With PBEsol, we obtain for orthorhombic In3Al2P5 [Imm2] (remark: without LO-TO splitting) an ω_max(Γ) of 424 1/cm.

Calculations on orthorhombic WTaNbMo3 [Cmm2] with PET-OMat-S (machine-learned potential) (remark: without LO-TO splitting) yield an ω_max(Γ) of 236 1/cm.

Calculations on hexagonal NbCu [P-6m2] with BLYP (remark: without LO-TO splitting) yield an ω_max(Γ) of 204 1/cm.

Calculations on hexagonal WMoS4 [P-6m2] (+2.25% biaxial strain parallel to (0001), zero out-of-plane strain) with GFN1-xTB (tight binding) (remark: doubtful: it relaxed to a cell whose proportions differ from the given one's by over 8%; without LO-TO splitting) yield an ω_max(Γ) of 429 1/cm.

With PBE, we obtain for CuAu-ordered AlGaAs2 [P-4m2] (remark: without LO-TO splitting) an ω_max(Γ) of 358 1/cm.

Calculations on Zn2Ta2O7 [Fd-3m] with PBE (remark: without LO-TO splitting) yield an ω_max(Γ) of 919 1/cm.

Calculations on hexagonal VNbC2 [P-6m2] with r2SCAN (remark: without LO-TO splitting) yield an ω_max(Γ) of 650 1/cm.

With SevenNet-0 (machine-learned potential), we obtain for B2 WMo (remark: without LO-TO splitting) an ω_max(Γ) of 103 1/cm.

Calculations on lonsdaleite Ge with PBEsol (remark: without LO-TO splitting) yield an ω_max(Γ) of 288 1/cm. Measurements on it find a highest zone-centre phonon of 299 cm⁻¹ (4-layer polytype, powder, Raman).

With PET-OMat-S (machine-learned potential), we obtain for orthorhombic TiV2NbO8 [Cmmm] (remark: without LO-TO splitting) an ω_max(Γ) of 714 1/cm.

Calculations on Zn2AsBr [R3m] with PET-OMat-S (machine-learned potential) (remark: doubtful: it relaxed to a cell whose proportions differ from the given one's by over 8%; without LO-TO splitting) yield an ω_max(Γ) of 258 1/cm.

Calculations on hexagonal ReSTe [P6_3mc] with r2SCAN+D3(BJ)-ATM+SOC (remark: without LO-TO splitting) yield an ω_max(Γ) of 373 1/cm.

Calculations on IrAl2 [P4/mmm] (+0.5% uniaxial strain along [110]) with MACE-MPA-0 (machine-learned potential) (remark: without LO-TO splitting) yield an ω_max(Γ) of 361 1/cm.

With PBEsol, we obtain for CsLaCl4 [R-3m] (at 4.5 GPa) (remark: without LO-TO splitting) an ω_max(Γ) of 271 1/cm.

Calculations on cubic PbMgFeH6 [F-43m] with PBEsol (remark: without LO-TO splitting) yield an ω_max(Γ) of 1698 1/cm.

With PBEsol, we obtain for orthorhombic MoAg [Cmmm] (+2.4% uniaxial deformation along [100], cell otherwise fixed) (remark: without LO-TO splitting) an ω_max(Γ) of 201 1/cm.